First-principles data

HSE run on MgCdZn2Te4 (I-4) finished: theoretical VBM–CBM gap = 2.3 eV
rigid-ion Morse (force field) run on rutile germanium dioxide, +0.8% uniaxial strain along [001] finished: atomic volume = 9 Å^3/atom [observed: unstrained GeO2 (P42/mnm): volume 9.21 Å³/atom (diffraction)]
GGA-PBEsol run on W4SiC3 (Fmm2) finished: formation energy from the elements = 0.1 eV atom⁻¹
DD-RSH-CAM run on BaPb2SnTe4 (P2/m) finished: theoretical VBM–CBM gap = 0.9 eV
GGA-PBEsol run on V2CuS4 (Imm2), at 5 GPa finished: density of states within about 0.2 eV of the Fermi energy = 0.607 states/eV per atom
HSE06+D3(BJ) run on 1T-tantalum diselenide, -2% uniaxial strain along [1-100] (remark: without LO-TO splitting) finished: highest phonon wavenumber at q = 0 (without LO–TO splitting) = 292 1/cm
r²SCAN run on Sn3Ge3S2Te4 (Cm) (remark: doubtful: the cells may differ in a second way, such as a distortion that only some of them made, so their differences needn't come from the stated change) finished: theoretical VBM–CBM gap = 0.4 eV
PET-OMAD-S (machine-learned potential) run on Hf3TaBi2P2 (P3m1) finished: lowest zone-centre optic mode frequency (negative when imaginary) = 65.03 1/cm